Calculated properties

Crystal; Space group; Case; Theory; Remark; Result; experimental value
La₆SiP₂S₃; C2/m, No. 12; V(La)[0] (next to 2 P, 3 S and 1 Si), 36-atom supercell, referenced to the pure elements; HSE06; doubtful: it includes the strain energy of another functional's geometry; defect formation enthalpy ΔHf 4.33 eV; -
Co3PdNi; R3m; (11-20) surface, 6.4 Å film; HSE06; doubtful: it includes the strain energy of another functional's geometry; surface formation energy 1.41 J m⁻²; -
Rh3NiGa2; P4/mmm; (110) surface, 8.4 Å film; PET-OMat-S (machine-learned potential); -; surface formation energy 1.44 J m⁻²; -
FeCoNi3; Cm; -; PBEsol; -; ΔHf -0.03 eV/atom; -
Hf2GeAs3; P-4m2; neutral Ge vacancy, 24-atom cell; optB86b-vdW; -; density of states within about 0.4 eV of the Fermi energy 0.317 states/eV per atom; -
SrRh4Si3; P4/mmm; neutral Si interstitial, 32-atom cell; r²SCAN; -; density of states within about 0.4 eV of the Fermi energy 0.320 states/eV per atom; -
InGa₃Se₄; P2/m, No. 10; isolated sheet, 1 ML; r2SCAN+D3(BJ); -; theoretical Eg 2.27 eV; -
FeNi₂GeO₆; R3, No. 146; Sb(Ge), 1/4 substitution; r2SCAN+rVV10; -; "density of states within about 0.4 eV of the Fermi energy 0.228 states/eV per atom; spin polarization near the Fermi level 97.83 %; total spin magnetic moment of the cell 33 μB; largest on-site spin moment 3.991 μB"; -
W₂N₃; Cm, No. 8; Wᵢ[0], 30-atom host supercell, W-rich regime; PET-MAD-S 1.6 (machine-learned potential); -; defect formation enthalpy ΔHf 0.08 eV; -
GdTe₂(100); P4/nmm, No. 129; 4.4 Å slab; HSE06; doubtful; net magnetization 2.33 Bohr magnetons per atom; -
Y2ZnAl; Fm-3m; (110) surface, 7.5 Å film; HSE06; -; theoretical Eg 0.00 eV; -
Sc₅SnTe₅; C2/m, No. 12; -; r²SCAN; -; density of states within about 0.4 eV of the Fermi energy 0.305 states/eV per atom; -
TaMnFeSn(110); F-43m, No. 216; 10.7 Å slab; r²SCAN; -; net magnetization 1.19 Bohr magnetons per atom; -
AgAuPdSn(110); F-43m, No. 216; 9.2 Å slab; PET-OMat-S (machine-learned potential); doubtful: the cells may differ in a second way, such as a distortion that only some of them made, so their differences needn't come from the stated change; surface formation energy 0.63 J m⁻²; -
BaAuAl6; P4/mmm; neutral Al vacancy (9-fold site), 32-atom cell; r²SCAN; -; "mean radial displacement of the defect's first coordination shell (positive outward) -0.031 Å; greatest distance moved by any host atom 0.148 Å"; -
4H(b)-TaSe₂; -; N(Se) (site 1 of 2), 1/24 substitution; r2SCAN+rVV10; -; "cell length a 3.462 Å; length of lattice vector c 25.25 Å; average nearest-neighbor distance at the 3-coordinate dopant site 2.011 Å; volume change per atom -0.568 %"; -
Cd3Hg2S4Se; I-4m2; (100) surface, 8.3 Å film; PET-MAD-S 1.6+D3(BJ) (machine-learned potential); -; surface formation energy 0.46 J m⁻²; -
In₂GaP₃; Pmm2, No. 25; V(Ga)[0], 24-atom supercell, referenced to the pure elements; WC; doubtful: it includes the strain energy of another functional's geometry; defect formation enthalpy ΔHf 3.98 eV; -
In3Al5P6Sb2; Cm; neutral Cu interstitial, 48-atom cell; r²SCAN; -; greatest distance moved by any host atom 2.203 Å; -
LuBiO4; P2/c; (010) surface, 10.8 Å film; rev-vdW-DF2; doubtful: the cells may differ in a second way, such as a distortion that only some of them made, so their differences needn't come from the stated change; theoretical Eg 0.96 eV; -
AuCoS₂; R-3m, No. 166; -; PET-OMat-S (machine-learned potential); -; "elastic stiffness constant C44 30.63 GPa; Poisson's ratio (Voigt–Reuss–Hill average) 0.331; longitudinal wave speed cL in a polycrystal 4.532 km s⁻¹; speed of sound (shear waves, polycrystal) 2.280 km s⁻¹; Debye temperature derived from elastic moduli 295.6 K"; -
NiSe₂; P-3m1, No. 164; isolated sheet, N = 2 layers; r2SCAN+D3(BJ); -; cleaving energy 0.63 J m⁻²; -
Ca₂Ni₂Zn(100); Immm, No. 71; 6.1 Å slab; PBEsol; -; surface formation energy 1.10 J m⁻²; -
IrSi(010); P2₁/c, No. 14; 20.5 Å slab; BEEF-vdW; -; work function Φ 4.94 eV; IrSi (Pnma): work function 5.08 eV (photoemission in UHV)